Computed values

compound & symmetry & case & functional & remark & result & measured \\
\hline
Co2B & I4/mcm & - & r2SCAN & - & E$_{form}$ -0.20 eV/atom & - \\
Ni$_3$Au$_3$Co & Imm2 & - & PET-OMat-S (machine-learned potential) & - & B$_0$ 158 GPa & - \\
PtPd$_3$ & P6$_3$/mmc & - & r2SCAN & - & electronic DOS in a window of about ±0.2 eV centered on the Fermi energy 1.977 states/eV per atom & - \\
Rb3TaSe3Te & Cmc21 & - & PET-OMat-S (machine-learned potential) & - & E$_{form}$ -1.05 eV/atom & - \\
Zr$_2$HfBa$_3$P$_6$ & C2/m & - & r²SCAN+SOC & - & E$_{form}$ -1.35 eV/atom & - \\
AlPt$_8$ & I4/mmm & - & LDA (VWN) & - & electronic DOS in a window of about ±0.2 eV centered on the Fermi energy 0.918 states/eV per atom & - \\
GaY & Cmcm & +2% uniaxial strain along [100] & PET-OMAD-S (machine-learned potential) & - & mean atomic volume 23.3 A^3/atom & unstrained GaY (Cmcm): volume 23.79 Å³/atom (diffraction) \\
SnGa$_2$Fe$_5$ & I4/mmm & - & PBEsol & - & magnetization M 1.07 Bohr magnetons per atom & - \\
WCoY$_2$O$_6$ & R-3 & spins alternating (0001) planes & PBEsol & - & mean atomic volume 11.4 A^3/atom & - \\
SrLa2Ni3Ag3 & P-62m & - & r2SCAN & - & mean atomic volume 22.4 A^3/atom & - \\
Ga$_2$In$_2$PSb$_3$ & R-3m & - & optPBE-vdW & doubtful & electronic DOS in a window of about ±0.2 eV centered on the Fermi energy 0.564 states/eV per atom & - \\
WGe$_2$ & P6$_2$22 & - & r2SCAN & - & mean atomic volume 15.1 A^3/atom & - \\
Sc$_4$As$_2$SbSe & P2/m & +1.2% biaxial strain in the (001) plane & PBEsol & - & mean atomic volume 21.2 A^3/atom & - \\
C15 TaV2 & Fd-3m & - & HSE06 & - & electronic DOS in a window of about ±0.2 eV centered on the Fermi energy 1.208 states/eV per atom & - \\
Co5Ni4 & I4/mmm & +1.5% shear strain between [001] and [110] & r2SCAN & - & electronic DOS in a window of about ±0.2 eV centered on the Fermi energy 0.915 states/eV per atom; spin polarisation in the vicinity of the Fermi level -70.92 %; largest single-site spin moment (m$_{max}$) 1.886 μB & - \\
TiMnF$_6$ & P-1 & -3% biaxial strain in the (010) plane & PET-OMat-S (machine-learned potential) & - & strain energy per atom 4.098 meV per atom; average in-plane normal stress (+ tensile, − compressive) -1.530 GPa & - \\